DFT results

compound, space group, method, result, lab value
AuS2Ta, P-6m2, r²SCAN, rigidity modulus 51 GPa; E 135 GPa, -
C15 Zn2Zr, -, r²SCAN, volume 16.6 A^3/atom, volume = 16.86 Å³/atom (diffraction)
FeIn31Se16Sn16, P2, r2SCAN+rVV10, "largest atom-resolved magnetic moment 3.40 μB; μ_0M_s 0.00 T; abs((N_↑ − N_↓)/(N_↑ + N_↓)) at EF 0.00 %; lowest energy among non-FM spin configurations, referenced to FM -8 meV per magnetic atom", -
BaMg2O8V2, P-3, r2SCAN+U, total magnetic moment per atom 0.00 μB/atom, -
Fe7Re2, P-3m1, r²SCAN, volume 12.5 A^3/atom, -
AgAsO4Sr, Pnma, HSE06, volume 15.3 A^3/atom, -
Cu6Si2Sr(112) surface, P4/mmm, r²SCAN, workfunction 4.15 eV, -
CaNb2O4, Pbcm, "the study of doping limits (r2SCAN, against HSE06's band edges)", VBM-referenced Fermi energy at the hole-doping limit -1.20 eV; n-type doping limit below the CBM 0.36 eV, -